crystal & symmetry & case & theory & remark & result & lab value \\
\hline
GeSi₂O₆ & C2, #5 & neutral germanium vacancy (V_Ge), 36-atom host supercell & PBE & - & net μ_spin per cell 3.999 μ_B; maximum local spin moment 0.721 μ_B & - \\
gallium aluminum phosphide GaAl₅P₆ & C222, #21 & - & PBE & - & calculated width of the largest electronic gap close to E_F 1.645 eV; calculated energy of the lowest unoccupied state relative to the highest occupied state 1.645 eV & - \\
KCaCO₃F & - & thin (112̄0)-oriented layer, roughly 8 Å in thickness, outermost O sites occupied by S & HSE06 & - & calculated E_g^dir 4.429 eV & - \\
InGaSeTe & R3m & sheet, 2 layers & PBE+D3 & - & energy of cleavage 0.31 J/m^2 & - \\
hafnium cobalt copper germanide Hf₂CoCuGe₂ & R3m, #160 & (112̄0) facet, film thickness 6.2 Å & PBEsol & - & calculated VBM–CBM gap 0.00 eV & - \\
Mo4Re & C2/m & (100) surface, 6.4 Å film & optB88-vdW & - & density of states N(E) averaged over approximately E_F ± 0.2 eV 1.217 states/eV per atom & - \\
AlBN₂ & P3m1, #156 & - & LDA & - & calculated E_g^dir 5.144 eV & - \\
Ru2PSb & Pmn21 & (100) surface, 4.7 Å film & PBE & - & average nearest-neighbor distance 2.385 Å; slab thickness between the outermost nuclei 3.756 Å; separation of the closest pair of atoms 2.277 Å & - \\
TiCo2Be & Fm-3m & (110) surface, 3.9 Å film & PBE & - & vacuum work function 4.26 eV & - \\
cadmium mercury zinc sulfide CdHgZnS₃ & P3m1, #156 & - & PBEsol & - & volume 23.1 Å³/atom & - \\
CrMoCN & P6̄m2, #187 & neutral carbon-on-nitrogen antisite (C_N), 32-atom host supercell & PBEsol & - & density of states N(E) averaged over approximately E_F ± 0.4 eV 0.367 states/eV per atom & - \\
SnIn & C2/m & (010) surface, 10.1 Å film & PET-OMAD-S (machine-learned potential) & - & surface energy 0.46 J/m^2 & - \\
chromium rhenium oxide CrReO₄ & P4̄3m, #215 & - & HSEsol & - & calculated width of the largest electronic gap close to E_F 0.877 eV; calculated energy of the lowest unoccupied state relative to the highest occupied state 0.877 eV; maximum local spin moment 3.309 μ_B & CrReO4 (C2/m): ordered moment 1.91 μB (for Cr, 2 K, neutron powder diffraction) \\
TiSiC2 & P3m1 & - & PET-OMat-S (machine-learned potential) & - & shear modulus (VRH average) 78.08 GPa; VRH Young's modulus 203.8 GPa; single-crystal elastic constant C11 313.7 GPa; single-crystal elastic constant C12 103.4 GPa; single-crystal elastic constant C13 99.47 GPa; single-crystal elastic constant C33 334.5 GPa & - \\
L12 Pd₃Pt & - & - & PBEsol & - & D_calc 14.61 g/cc; average nearest-neighbor distance 2.744 Å; lattice constant a 3.881 Å; mean Pd–neighbor distance (12 nearest neighbors) 2.744 Å; mean Pt–neighbor distance (12 nearest neighbors) 2.744 Å & - \\
cotunnite (PbCl2) & Pnma & neutral Cl vacancy (4-fold site), 24-atom cell, Cl-rich & PW91 & doubtful: it includes the strain energy of another functional's geometry & ΔE_f 2.88 eV & - \\
ordered SnS₁.₅Se₀.₅ & Cm, #8 & 2D sheet, 2-layer-thick film & LDA & doubtful & conduction band minimum below the vacuum level 5.27 eV & - \\
Cs₂PbSnBr₃Cl₃ & Cmmm, #65 & - & HSE06 & - & calculated VBM–CBM gap 1.34 eV & - \\
C (carbon) & Fmmm, #69 & 2D sheet, 2-layer-thick film & r²SCAN & doubtful & vacuum work function 4.30 eV & C (graphene monolayer, P63/mmc): work function 4.4 eV (monolayer, UPS) \\
calcium gallium aluminum antimonide Ca₃GaAl₂Sb & Imm2, #44 & (100) facet, film thickness 10.8 Å & r²SCAN+D3(BJ)-ATM & - & calculated VBM–CBM gap 0.00 eV & - \\
palladium cadmium arsenide Pd₅CdAs & P4/mmm, #123 & - & LDA & - & density of states N(E) averaged over approximately E_F ± 0.4 eV 0.361 states/eV per atom & - \\
C15 HfV2 & Fd-3m & - & PBE & doubtful & density of states N(E) averaged over approximately E_F ± 0.4 eV 1.929 states/eV per atom & - \\
Zn₃SeTe₂ & P3m1, #156 & neutral selenium self-interstitial (Seᵢ), 24-atom host supercell & optB88-vdW & - & calculated width of the largest electronic gap close to E_F 0.824 eV; calculated energy of the lowest unoccupied state relative to the highest occupied state 0.824 eV & - \\
chalcopyrite BeSiAs2 & I-42d & S substituting for As, 1 in 16 & HSE06 & - & calculated width of the largest electronic gap close to E_F 1.422 eV; calculated energy of the lowest unoccupied state relative to the highest occupied state 0.000 eV & - \\